{"formula": "tetragonal Ag2Ru5", "sg": "I4/mmm", "xc": "PBEsol", "compression modulus [GPa]": 232}
{"formula": "tetragonal InGa3P2Sb2", "sg": "P-4m2", "xc": "r2SCAN", "ΔH_f [eV per atom]": -0.29}
{"formula": "rhombohedral SrNiF6", "sg": "R-3m", "xc": "LDA", "min. optical phonon freq. at Γ (imag. as negative) [1/cm]": -63.61}
{"formula": "rhombohedral TaW4", "sg": "R-3m", "case": "+2% biaxial (11-20) strain at constant perpendicular cell length", "xc": "OFR2", "density of states within about 0.2 eV of the Fermi energy [states/eV per atom]": 0.390, "elastic strain energy [meV per atom]": 24.80, "average in-plane stress (tensile positive) [GPa]": 12.27}
{"formula": "tetragonal Ba2GaO4", "sg": "I4/mmm", "xc": "HSEsol", "density of states within about 0.2 eV of the Fermi energy [states/eV per atom]": 0.753}
{"formula": "tetragonal YLuInO2", "sg": "I4mm", "xc": "HSE06", "ΔH_f [eV per atom]": -2.56}
{"formula": "hexagonal VAl5", "sg": "P6322", "xc": "PET-OMAD-S (machine-learned potential)", "G_VRH [GPa]": 79.24, "Hill-averaged Young's modulus [GPa]": 194.7, "C11 [GPa]": 208.7, "C12 [GPa]": 65.23, "C13 [GPa]": 75.00, "C33 [GPa]": 228.9}
{"formula": "cubic HfPd4Au", "sg": "F-43m", "xc": "BLYP", "ΔH_f [eV per atom]": -0.41}
{"formula": "zinc-blende ZnS", "case": "shear strain of +1.5% between the [110] and [001] directions", "xc": "TPSSh", "calculated E_g [eV]": 3.03, "experimental value": "unstrained ZnS (zinc-blende, F-43m): band gap 3.67 eV (298 K, direct, optical absorption)"}
{"formula": "cubic RbTcF6", "sg": "Fm-3m", "xc": "AM05", "polycrystalline Poisson's ratio ν (Hill average)": 0.382}
{"formula": "orthorhombic BaPtH4", "sg": "Immm", "xc": "PBEsol", "remark": "without LO-TO splitting", "top zone-centre optical mode [1/cm]": 2081}
{"formula": "cubic perovskite caesium cadmium chloride", "case": "(001) in-plane biaxial strain of +3%", "xc": "r2SCAN", "elastic strain energy [meV per atom]": 9.473, "average in-plane stress (tensile positive) [GPa]": 1.804}
{"formula": "rhombohedral BaSrAuGe", "sg": "R3m", "xc": "r²SCAN+SOC", "ΔH_f [eV per atom]": -0.65}
{"formula": "rhombohedral Cd5S3SeTe", "sg": "R3m", "xc": "r²SCAN+rVV10", "remark": "doubtful: it includes the strain energy of another functional's geometry", "ΔH_f [eV per atom]": -0.72}
{"formula": "trigonal Pd9InSn2", "sg": "P-3m1", "xc": "HSE06", "density of states within about 0.4 eV of the Fermi energy [states/eV per atom]": 0.352, "G_VRH [GPa]": 57.58, "Hill-averaged Young's modulus [GPa]": 154.3, "highest Γ-point phonon frequency of the simulation cell [1/cm]": 201.0, "energy of mixing ΔE_mix (reference states: Pd3Sn and Pd3In, both in space group Pm-3m) [meV per atom]": -0.537, "polycrystalline Poisson's ratio ν (Hill average)": 0.340}
{"formula": "Y4LiZn", "sg": "P4/mmm", "xc": "MACE-MPA-0 (machine-learned potential)", "remark": "without LO-TO splitting", "top zone-centre optical mode [1/cm]": 291}
{"formula": "trigonal SrCd2O3", "sg": "P-3m1", "xc": "PET-OMAD-S (machine-learned potential)", "average κ_L at 300 K [W/(m·K)]": 3.869, "in-plane (⊥ c) lattice thermal conductivity at 300 K [W/(m·K)]": 3.958, "lattice thermal conductivity parallel to c (300 K) [W/(m·K)]": 3.690, "κ_l,avg (300 K, no isotope scattering) [W/(m·K)]": 3.890}
{"formula": "tetragonal CuGa3Bi2Se2", "sg": "P-4m2", "xc": "HSE06", "calculated E_g [eV]": 0.00}
{"formula": "cubic K2GeH6", "sg": "Fm-3m", "case": "in the K2SiH6 lattice", "xc": "r²SCAN0", "calculated lowest direct bandgap [eV]": 3.445}
{"formula": "Y2RuZn", "sg": "P4/mmm", "xc": "vdW-DF-cx", "calculated E_g [eV]": 0.00}
{"formula": "tetragonal Sc2AsN", "sg": "P4/mmm", "xc": "HSE06", "remark": "doubtful: it includes the strain energy of another functional's geometry", "energy of mixing ΔE_mix (reference states: ScN and ScAs, both in space group Fm-3m) [meV per atom]": 589.7}
{"formula": "orthorhombic HfZnAl2", "sg": "Cmmm", "xc": "r2SCAN", "density of states within about 0.4 eV of the Fermi energy [states/eV per atom]": 0.249}
{"formula": "tetragonal CaSnTe2", "sg": "P4/mmm", "xc": "LDA", "C33 [GPa]": 126.4, "C44 [GPa]": 13.20, "polycrystalline Poisson's ratio ν (Hill average)": 0.268, "longitudinal wave velocity of the polycrystalline aggregate [km s⁻¹]": 3.834, "shear sound speed (polycrystalline) [km s⁻¹]": 2.158, "Debye temperature derived from elastic moduli [K]": 229.4}
{"formula": "Mg3HgS2Te2", "sg": "P3m1", "xc": "PBEsol", "min. optical phonon freq. at Γ (imag. as negative) [1/cm]": 22.08}
{"formula": "monoclinic Au3BiTe4", "sg": "C2/m", "xc": "HSE06", "remark": "without LO-TO splitting", "top zone-centre optical mode [1/cm]": 174}
{"formula": "Sr2SiO4", "sg": "P21/m", "xc": "rigid-ion Morse (force field)", "compression modulus [GPa]": 49}
{"formula": "tetragonal Cs3KAuCl3", "sg": "P4/mmm", "xc": "LDA", "compression modulus [GPa]": 18}
{"formula": "tetragonal Al3BN2P2", "sg": "P-4m2", "xc": "OFR2", "remark": "doubtful", "effective mass of electrons [m₀]": 0.38}
{"formula": "tetragonal HfSe2 (hafnium diselenide)", "sg": "I-42d", "xc": "LDA", "calculated E_g [eV]": 1.42, "experimental value": "HfSe2 (P-3m1): band gap 1.0 eV (295 K, scanning tunnelling spectroscopy)"}
{"formula": "Ta4W2Mo3", "sg": "P-3m1", "xc": "EAM (force field)", "remark": "without LO-TO splitting", "top zone-centre optical mode [1/cm]": 216}
{"formula": "ScHf2Cu3", "sg": "P4/mmm", "case": "on the lattice of ScHf2Rh3", "xc": "HSE06", "density of states within about 0.2 eV of the Fermi energy [states/eV per atom]": 0.752}
{"formula": "SrAlSn3", "sg": "I4mm", "xc": "rev-vdW-DF2", "remark": "doubtful: this method may have relaxed the cell to another structure than the given one", "density of states within about 0.2 eV of the Fermi energy [states/eV per atom]": 0.429}